Computed values

Task: estimate the rev-vdW-DF2 result for rhombohedral BiLu<sub>2</sub>PO<sub>6</sub> (R3m).
Answer: electron effective mass m* 0.97 mₑ

Task: estimate the PBEsol result for trigonal hafnium niobium vanadium nitride (HfNb<sub>3</sub>V<sub>2</sub>N<sub>6</sub>) (P3m1).
Answer: E<sub>form</sub> -1.31 eV per atom

Q: What does HSE06 give for terbium cobalt boride (TbCo2B2) (#139) (remark: not the ground state)?
A: The V/N is 11.8 Å^3/atom.

Q: What does MACE-MPA-0 (machine-learned potential) give for monoclinic ZrBaSi<sub>2</sub>O<sub>7</sub> (C2) (remark: without LO-TO splitting)?
A: The top zone-centre optical mode is 929 cm-1.

Q: What does HSE06 give for orthorhombic B<sub>3</sub>PAsSb (Imm2) (at 9 GPa)?
A: The calculated minimum direct band gap is 1.164 eV.

Task: estimate the PBEsol result for tetragonal indium selenide (In<sub>2</sub>Se<sub>5</sub>) (I4/m).
Answer: V/N 26.6 Å^3/atom

Task: estimate the r²SCAN result for ZnNiGaAl (P4mm).
Answer: density 6.808 g/cm3, mean nearest-neighbor separation 2.543 Å, a-axis lattice constant 3.196 Å, c lattice constant 5.272 Å and average nearest-neighbor distance at the 14-coordinate Zn site 2.804 Å

Task: estimate the MACE-MPA-0 (machine-learned potential) result for tetragonal ErGeS (P4/nmm).
Answer: E<sub>form</sub> -1.32 eV per atom

Q: What does r²SCAN+rVV10 give for trigonal Pt<sub>2</sub>ZrS<sub>2</sub>Te<sub>4</sub> (P3m1) (+2.25% biaxial strain in the (0001) plane, other dimensions held)?
A: The wavenumber of the lowest-lying optical phonon at the Brillouin zone centre (negative if imaginary) is 20.89 cm-1.

Q: What does PBEsol give for tetragonal barium lanthanum zinc selenide (BaLa<sub>2</sub>ZnSe<sub>5</sub>) (I4/mcm) (on the lattice of BaLa2ZnS5) (remark: without LO-TO splitting)?
A: The top zone-centre optical mode is 296 cm-1.

Task: estimate the HSE06 result for rhombohedral HfMn<sub>3</sub>CuZn intermetallic (R3m).
Answer: calculated electronic band gap 0.00 eV

Q: What does LDA give for WZ InAs (-4.5% biaxial strain in the (0001) plane)?
A: The V/N is 25.5 Å^3/atom.
In experiments on unstrained InAs (F-43m), the volume is 27.79 Å³/atom (diffraction).

Q: What does HSE06+D3(BJ) give for gamma-InSe (R3m)?
A: The calculated minimum direct band gap is 1.149 eV.
Experiment gives InSe (R3m) a smallest direct gap of 1.35 eV (rhombohedral).

Task: estimate the WC result for tetragonal yttrium silver phosphide (YAg<sub>3</sub>P) (P4mm).
Answer: near-Fermi-level density of states (DOS, window half-width ≈ 0.4 eV) 0.363 states/eV per atom

Q: What does r²SCAN give for orthorhombic iron cobalt boride (FeCoB) (Ima2)?
A: The mean bond length at the Co site for 15-fold coordination is 2.474 Å.

Q: What does N12 give for trigonal Sr<sub>3</sub>Se<sub>2</sub>Te (P-3m1)?
A: The elastic stiffness constant C<sub>13</sub> is 26.51 GPa, the elastic stiffness constant C<sub>33</sub> is 65.25 GPa, the elastic stiffness constant C<sub>44</sub> is 31.90 GPa, the Poisson's ratio (Hill) is 0.234, the aggregate compressional wave velocity V<sub>P</sub> is 3.933 km/s and the v<sub>t</sub> (polycrystal) is 2.316 km/s.